{"compound": "Ba2ZrSnO6", "space_group": "P4/mmm, tetragonal", "expt.": "BaZr0.5Sn0.5O3 (alloy, Pm-3m): band gap = 4.2 eV (UV-vis diffuse reflectance at room temperature)", "method": "HSE06@PBE", "calculated electronic band gap [eV]": 4.05}
{"compound": "ScInAl2N4", "space_group": "P1, triclinic", "system": "P1 configuration, 67% heteroatomic pairs", "method": "HSE", "calculated electronic band gap [eV]": 3.40}